Calculations on Ag2In2Zr2Te5Se (Pm) with AM05 (remark: doubtful: it includes the strain energy of another functional's geometry) yield a ΔH_mix relative to AgInZrTe3 (P21/m) and AgInZrSe3 (P21/m) of 4.621 meV/atom.
With rVV10, we obtain for Ti3S5O (P31m) (remark: doubtful: the cell and its end members may not have kept one structure) a ΔH_mix relative to TiS2 (P-3m1) and TiO2 (P-3m1) of 17.24 meV/atom.
Calculations on CsYS2 (R-3m) with GLLB-SC yield a calculated band gap of 4.41 eV.
With PET-OMat-S (machine-learned potential), we obtain for Pb4STe3 (C2/m) (remark: without LO-TO splitting) a maximum zone-center phonon frequency (no LO-TO splitting) of 148 cm⁻¹.
Calculations on Sc4La3BiO12 (P1) (+2% (001) biaxial strain, out-of-plane dimension fixed) with r²SCAN+D3(BJ)-ATM yield a calculated minimum direct energy gap of 3.954 eV.
With HSE, we obtain for HfPt2Si2 (I4/mmm) a formation energy from the elements of -0.86 eV atom⁻¹.
Calculations on Y2Sc2AlN5 (R3m) ([1-100] axis strained uniaxially by +2%) with GGA-PBEsol (remark: without LO-TO splitting) yield a maximum zone-center phonon frequency (no LO-TO splitting) of 635 cm⁻¹.
With GGA-PBEsol, we obtain for Mg2Zn3S2Te3 (R3m) a Debye temperature from elastic constants of 232.8 K.
Calculations on Na2Al2S3Se (C2) with r²SCAN yield a ρ of 2.444 g/cc, an average nearest-neighbour interatomic distance of 2.401 Å, a lattice parameter a of 11.11 Å, a cell length b of 6.318 Å, a c of 6.403 Å and a conventional unit cell angle β of 123.7 degrees.
Calculations on PtRh2Zn (Cmmm) with r²SCAN yield a wavenumber of the lowest-lying optical phonon at the Brillouin zone centre (negative if imaginary) of 70.80 cm⁻¹.
With r²SCAN, we obtain for BaAu2Sn2 (I4/mmm) an average DOS within approximately ±0.2 eV of the Fermi level of 0.431 states/eV per atom.
With r²SCAN, we obtain for RbCdAs (P4/nmm) a formation energy from the elements of -0.54 eV atom⁻¹.
With HSE, we obtain for Ga2AlB3N2P4 (Cm) (+1.5% biaxial strain in the (001) plane) a wavenumber of the lowest-lying optical phonon at the Brillouin zone centre (negative if imaginary) of 103.0 cm⁻¹.
Calculations on CrRh (Pmma) with GGA-PBEsol yield a lattice parameter a of 4.142 Å, a cell length b of 2.627 Å, a c of 4.553 Å, a ρ of 10.38 g/cc and an average nearest-neighbour interatomic distance of 2.547 Å.
Calculations on Pb2Cd2S3Te (R3m) with GGA-PBEsol yield a harmonic mean of the directional hole effective masses of 0.861 m_e.
With LDA (VWN), we obtain for YZr2N3 (I4/mmm) an average DOS within approximately ±0.2 eV of the Fermi level of 0.273 states/eV per atom.
Calculations on In4AlN2As3 (R3m) with HSE yield a mean atomic volume of 21.6 Å³/atom.
Calculations on Zn4CdS5 (I-4m2) with r²SCAN yield an electron band mass of 0.19 m_e.
With r²SCAN+D3(BJ), we obtain for SrO4Cl2 (Ccce) a mean atomic volume of 15.6 Å³/atom. Experimentally, it has a volume of 16.28 Å³/atom (293 K, diffraction).
With SevenNet-l3i5 (machine-learned potential), we obtain for Na2CuGaF6 (C2/m) a formation energy from the elements of -2.41 eV atom⁻¹.
With GFN1-xTB (tight binding), we obtain for GeSi3 (R-3m) a mean atomic volume of 22.5 Å³/atom.
Calculations on Y2Zn2AsSbO2 (P4mm) with GGA-PBEsol yield a formation energy from the elements of -1.79 eV atom⁻¹.
With mBEEF, we obtain for LiCuGa2O4 (P-6m2) a mean atomic volume of 10.9 Å³/atom.
With r²SCAN, we obtain for YBi3O4Se2 (Amm2) (remark: without LO-TO splitting) a maximum zone-center phonon frequency (no LO-TO splitting) of 523 cm⁻¹.
Calculations on rutile GeO2 ([001] axis strained uniaxially by -2%) with rigid-ion Morse (force field) yield an E(ε) − E(0) of 5.792 meV/atom and a stress along the uniaxial loading direction (positive for tension) of -10.03 GPa.
With GGA-PBEsol, we obtain for ZrCu2In (Fm-3m) (at 6 GPa) a calculated band gap of 0.00 eV.
Calculations on Be2Zn3CdSe2Te4 (C2) ([100] axis strained uniaxially by -1%) with PET-OMat-S (machine-learned potential) yield an E(ε) − E(0) of 0.375 meV/atom and a stress along the uniaxial loading direction (positive for tension) of -0.452 GPa.
With r²SCAN+rVV10, we obtain for ScAgZnAl (F-43m) (remark: doubtful: it includes the strain energy of another functional's geometry) a formation energy from the elements of -0.35 eV atom⁻¹.
Calculations on R-Nb2O5 (C2/m) ([010]–[001] shear strain: +5.4%) with B1WC yield a calculated minimum direct energy gap of 4.279 eV. Measurements on unstrained Nb2O5 (orthorhombic, Pbam) find a band gap of 3.5 eV.
With r²SCAN+D4, we obtain for CdCl2-type MgCl2 ([1-100]–[11-20] shear strain: +1.8%) a calculated minimum direct energy gap of 6.468 eV. When unstrained MgCl2 (R-3m) is measured, the band gap is 9.2 eV.
Calculations on Y4AlGa3O12 (P-1) with r²SCAN (remark: doubtful) yield a harmonic mean of the directional hole effective masses of 3.088 m_e.
With GGA-PBEsol, we obtain for Sn3GeO8 (P-4m2) ((110) in-plane biaxial strain of -1%) an E(ε) − E(0) of 1.542 meV/atom and a mean in-plane stress σ_∥ (positive = tensile) of -1.909 GPa.